Simulation summary

* β-MgAgSb (space group P4/nmm): DFT-HSE06 calculated band gap with spin-orbit coupling 0.00 eV; vs lab value: MgAgSb (I-4c2): band gap = 0.16 eV (estimate from experiment)
* intermetallic CaLaMg4Pt2 (space group Amm2, #38): DFT-r2SCAN calculated band gap with spin-orbit coupling 0.00 eV